Simulation summary

1. Ge5 Sn3 [Cm]: mBEEF density of states within about 0.4 eV of the Fermi level 0.059 states/eV per atom
2. Y5Ir2Sb [I4/mcm], La substituting for Y (3-fold site), 10% La: HSE12s density of states within about 0.4 eV of the Fermi level 0.719 states/eV per atom
3. Cr1 Sc6 Te2 [P-62m], sulfur incorporated on the tellurium sublattice (S_Te), substituted fraction x = 1/6: PBEsol substitution energy -0.53 eV
4. YAu2Ga2 [P4/nmm], (100) surface, 8.5 Å film: HISS (remark: doubtful: the cells may differ in a second way, such as a distortion that only some of them made, so their differences needn't come from the stated change) work function 4.02 eV
5. S4 Te2 W3 [Cm], isolated sheet, 2L: rev-vdW-DF2 (remark: doubtful) ionization potential 3.52 eV
6. YPt2B2C [I4/mmm], neutral C vacancy, 30-atom cell: r2SCAN mean outward shift of the defect site's first shell of neighbours 0.074 Å, largest shift of a host atom 0.100 Å
7. Ba5 Bi2 O2 [P4/mmm], neutral vacancy on the barium sublattice (V_Ba) (14-fold site), supercell size: 36 atoms, reference: pure elements: HSE06 (remark: doubtful: it includes the strain energy of another functional's geometry) defect formation energy 4.74 eV
8. Al5Si [P31m]: r2SCAN (remark: doubtful: the k-mesh, or the interpolation on it, may be too coarse) lattice constant a 4.882 Å, lattice constant c 4.528 Å
9. Be1 Ge1 Li2 [Imm2]: SevenNet-l3i5 (machine-learned potential) longitudinal speed of sound in a polycrystal 6.060 km/s, transverse speed of sound in a polycrystal 3.151 km/s, elastic Debye temperature 449.7 K
10. KAlS2 [C2/c]: HSE06 energy of formation -1.41 eV per atom
11. N3 Sc2 Zr1 [P-3m1], molybdenum incorporated on the zirconium sublattice (Mo_Zr), substituted fraction x = 1/4: r2SCAN+SOC density of states within about 0.4 eV of the Fermi level 0.216 states/eV per atom
12. Ba4 Se1 Te3 [Cmmm], antimony incorporated on the selenium sublattice (Sb_Se), substituted fraction x = 1/4: optB86b-vdW (remark: doubtful: it includes the strain energy of another functional's geometry) substitution energy 2.94 eV
13. Sc7WSi16 [C2], middle pair: HSE06 density of states within about 0.4 eV of the Fermi level 0.259 states/eV per atom
14. Hf2 S5 Se1 Ti1, isolated sheet: HSE06 computed widest gap near the Fermi level 1.365 eV, computed gap between filled and empty levels 1.365 eV
15. Ni7 Zr2 [C2/m]: r2SCAN volume 12.6 Å³ per atom [experiment: volume 12.76 Å³/atom (diffraction)]
16. NbRhCo2 [P4/mmm], Fe substituting for Rh, 1 in 8: LDA spin polarisation near the Fermi level -3.38 %, net spin moment of the cell 1.554 μB, largest spin moment on one atom 1.142 μB